Simulation summary

Calculations on Y2S3 [Pnma] with hybrid DFT (HSE06) yield a calculated smallest valence-to-conduction band separation at the same k-point of 1.41 eV. In experiments on Y2S3 (monoclinic, P21/m), the band gap is 2.58 eV. With hybrid DFT (HSE06), we obtain for PbSnS2 [Pmc2_1] a calculated smallest valence-to-conduction band separation at the same k-point of 1.58 eV. Calculations on Tl2SnTe2 [Cm] with hybrid DFT (HSE06) yield a calculated smallest valence-to-conduction band separation at the same k-point of 0.77 eV. Calculations on BiTeCl [P6_3mc] with r2SCAN+rVV10 yield a calculated smallest valence-to-conduction band separation at the same k-point of 1.54 eV. Experimentally, it has a band gap of 0.7 eV (polar hexagonal layered, optical spectroscopy). With DFT (r2SCAN), we obtain for Li2Al2SeS3 [Pc] a calculated smallest valence-to-conduction band separation at the same k-point of 4.56 eV. With hybrid DFT (HSE06), we obtain for Bi4GeS7 [P-3m1] a calculated smallest valence-to-conduction band separation at the same k-point of 1.31 eV. Calculations on PdB2S4 [I4/m] with hybrid DFT (HSE06) yield a calculated smallest valence-to-conduction band separation at the same k-point of 2.68 eV. With hybrid DFT (HSE06), we obtain for NaAsTeO6 [P312] a calculated smallest valence-to-conduction band separation at the same k-point of 5.09 eV. With hybrid DFT (HSE06), we obtain for LaF3 [P63/mmc] a calculated smallest valence-to-conduction band separation at the same k-point of 9.49 eV. In the lab, LaF3 (P-3c1) shows a band gap of 10.0 eV (approximate). Calculations on Cs3SbTe4 [I-43m] with r2SCAN+rVV10 yield a calculated smallest valence-to-conduction band separation at the same k-point of 1.01 eV. Calculations on Na2FeO(PO4) [Pbcn] with DFT (r2SCAN) yield a calculated smallest valence-to-conduction band separation at the same k-point of 1.56 eV. Calculations on Ra2ZrTiO6 [Amm2] with r2SCANh yield a calculated smallest valence-to-conduction band separation at the same k-point of 4.50 eV and a density of 7.84 g cm⁻³. With hybrid DFT (HSE06), we obtain for LiTl2YCl6 [Fm-3m] a calculated smallest valence-to-conduction band separation at the same k-point of 5.32 eV, a density of 4.31 g cm⁻³ and an energy relative to competing phases of 9 meV per atom. When LiTl2YCl6 (phase not stated) is measured, the density is 4.58 g/cm³ (single crystal, 1% Ce-doped). Calculations on Li2MnN2 [I-4] with hybrid DFT (HSE06) yield a calculated smallest valence-to-conduction band separation at the same k-point of 1.62 eV. With HSEsol, we obtain for Cs2LiBiBr6 [Fm-3m] a calculated smallest valence-to-conduction band separation at the same k-point of 4.08 eV, a density of 4.70 g cm⁻³ and an energy relative to competing phases of 6 meV per atom. Calculations on K2Pb2O3 [I2_13] with hybrid DFT (HSE06) yield a calculated smallest valence-to-conduction band separation at the same k-point of 2.45 eV.